DFT results

When trigonal Tb3Mg2B4 (space group P-3m1) is calculated with r2SCAN+rVV10, the cell volume per atom is 17 Å³/atom.
When tetragonal Zr(TeO3)2 (space group P4_12_12) is calculated with r²SCAN, the E_form is -1.9 eV per atom.
When tetragonal Na2Si2O5 (space group I-4c2) is calculated with r²SCAN, the E_form is -2.6 eV per atom. Experimentally, Na2Si2O5 (phase not stated) has a formation enthalpy of -595.4 kcal/mol (298 K).
When monoclinic UO2(SO4) (space group C2/m) is calculated with r2SCAN+rVV10, the calculated bandgap is 2.4 eV.
When monoclinic LiZn10GaGe8Se16S12(201) (space group C2) is calculated with r2SCAN+rVV10, the surface energy σ is 0.6 J m⁻².
When RuMo2Te4 (space group P-1) is calculated with r2SCAN+rVV10, the shear modulus is 27 GPa and the modulus of elasticity in tension is 67 GPa.
We ran r²SCAN on tetragonal BaRuRhGe2 (space group I-4m2) and found that its cell volume per atom is 21 Å³/atom.
We ran PBEsol on Y4Cd3F18 (space group I-43m) and found that its shear modulus is 33 GPa and its modulus of elasticity in tension is 88 GPa.
When the (001) surface of YThRu2 (space group Amm2) is calculated with r²SCAN, the surface energy σ is 0.9 J m⁻².
We ran r2SCAN+U on orthorhombic FeAsO4 (space group Pnma) and found that its cell volume per atom is 12 Å³/atom. In experiments on FeAsO4 (P21/c), the volume is 12.36 Å³/atom (diffraction).
When Sr3IrO6 (space group P21/c) is calculated with HSE06, the calculated minimum direct band gap is 2.09 eV and the calculated energy gap including spin-orbit interaction is 1.84 eV.
When hexagonal CsLuO2 (space group P6_3/mmc) is calculated with HSE06, the calculated minimum direct band gap is 4.46 eV.
When stibioclaudetite (SbAsO3) is calculated with r2SCAN+D4, the cell volume per atom is 16 Å³/atom. In the lab, it shows a volume of 16.33 Å³/atom (diffraction).
We ran r²SCAN on cubic Ba2Si2Te (space group Fd-3m) and found that its cell volume per atom is 42 Å³/atom.
We ran r²SCAN on trigonal HfCoRu2Al2 (space group P-3m1) and found that its cell volume per atom is 14 Å³/atom.
We ran r2SCAN+rVV10 on rhombohedral NaNbO3 (space group R3c) and found that its crystal density is 4.60 g cm⁻³, its energy relative to competing phases is -51 meV/atom and its cohesive energy per atom is 6.06 eV per atom. In experiments on NaNbO3 (natroniobite), the density is 4.4 g/cm³ (natural mineral).
When hexagonal MnNiAs(11-21) (space group P-62m) (slab: large) is calculated with RPBE, the RPBE ΔE_ads(*H) is -0.41 eV.
We ran r2SCAN+rVV10, with faces that a learned potential relaxed and DFT didn't on monoclinic MgSi30As34 (space group C2/m) and found that its E_f (5 nm NP, from slabs relaxed by MLIP, not DFT) is 0.014 eV per atom.
We ran the study of doping limits (r2SCAN, against HSE06's band edges) on tetragonal CuP3 (space group I-42d) and found that its p-type Fermi level limit above E_v is -0.72 eV and its n-type doping limit below the conduction band minimum is -0.17 eV.
When cubic BaRuGa3(100) (space group Pm-3m) (slab: large) is calculated with RPBE, the RPBE ΔE_ads(*C) is 2.79 eV, the RPBE ΔE_ads(*O) is -0.99 eV and the carbon adsorption energy minus oxygen adsorption energy calculated with the RPBE functional is 3.78 eV.
When the (10-12) surface of MnVW4Se12 (space group P-6) is calculated with r2SCAN+rVV10 (remark: may be polar), the surface energy σ is 1.0 J m⁻².
When tetragonal LuHf2Pt3Sn2Bi (space group P-4m2) is calculated with HSE06 with spin-orbit coupling, the calculated bandgap is 0.4 eV.
When the (01-1) surface of Ga5Al3GeO14 (space group P1) is calculated with PBEsol, the surface energy σ is 1.0 J m⁻².
When Zn19Sn(CN2)20 (space group P1) is calculated with r²SCAN, the incompressibility is 69 GPa.